When Mg4CrSTe4 (space group I-4) is calculated with r²SCAN, the largest local magnetic moment (spin contribution) is 3.802 μ_B.
We ran PET-MAD-S 1.6 (machine-learned potential) on Zr4C2AsSe (space group P-6m2) and found that its Hill shear modulus is 102.7 GPa, its Young's modulus (Voigt–Reuss–Hill average) is 249.8 GPa, its elastic stiffness c11 is 254.5 GPa, its elastic stiffness c12 is 72.64 GPa, its elastic stiffness c13 is 92.69 GPa and its elastic stiffness c33 is 304.1 GPa.
When Fr3RbCu4 (space group Pmmm) (+1% (001) biaxial strain) is calculated with vdW-DF2 (remark: doubtful: the gap is so narrow that the bands may be crossed or inverted), the calculated direct gap Eg,dir is 0.148 eV.
When CoRu8 (space group I4/mmm) is calculated with r²SCAN, the K0 is 326 GPa.
When CrSeBr (space group C2/m) (parallel spin alignment) is calculated with LDA+U, the calculated band gap is 0.45 eV.
When AgCuAl2S4 (space group I-42m) (at 5 GPa) is calculated with HSE06, the volume change is -5.655 %.
As measured, NaGaO2 (Pna21) has a volume of 13.12 Å³/atom (diffraction). When NaGaO2 (space group R-3m) is calculated with PBEsol, the volume per atom is 12.4 Å^3/atom.
In experiments on unstrained Sr3Al2O6 (Pa-3), the band gap is 6.3 eV. We ran PBEsol on Sr3Al2O6 (space group I4/mmm) (+1.2% (100) biaxial strain) and found that its calculated direct gap Eg,dir is 2.240 eV.
When CaGe4O9 (space group C2) is calculated with HSE06, the calculated direct gap Eg,dir is 5.135 eV.
We ran PET-OMAD-S (machine-learned potential) on ordered Ti0.5Zr0.5N (space group C2/m) (+1.6% uniaxial strain parallel to [010]) and found that its energy difference ΔE with respect to the unstrained lattice is 2.508 meV/atom and its uniaxial stress σ (positive in tension) is 4.689 GPa.
When V11Ni (space group Immm) is calculated with PBEsol, the volume per atom is 12.7 Å^3/atom.
When NiAlAsSe (space group R3m) is calculated with PET-OMat-S (machine-learned potential), the Hill shear modulus is 18.96 GPa, the Young's modulus (Voigt–Reuss–Hill average) is 52.15 GPa, the elastic stiffness c11 is 119.2 GPa, the elastic stiffness c12 is 63.12 GPa, the elastic stiffness c13 is 47.77 GPa and the elastic stiffness c33 is 86.89 GPa.
We ran PBEsol on Ni2Cu3 (space group Immm) (+2% biaxial strain in the (100) plane, other dimensions held) and found that its average nearest-neighbor distance is 2.478 Å, its minimum first-shell distance around Ni is 2.478 Å and its d_max from Ni to its first coordination shell is 2.565 Å.
We ran r²SCAN on Hf2FeCo2 (space group Immm) and found that its DOS near EF (about ±0.2 eV) is 0.810 states/eV per atom, its degree of spin polarisation around EF is -14.53 % and its largest local magnetic moment (spin contribution) is 2.536 μ_B.
When Mg3Cd4Se7 (space group R3m) is calculated with PET-MAD-S 1.6 (machine-learned potential) (remark: without LO-TO splitting), the top zone-centre optical mode is 322 cm⁻¹.
When C21H12OTe2 (space group P2/c) is calculated with r2SCAN+D3(BJ) (remark: doubtful: the cells may differ in a second way, such as a distortion that only some of them made, so their differences needn't come from the stated change), the frequency of the lowest Γ-point optical mode (negative values denote imaginary frequencies) is 17.86 cm⁻¹.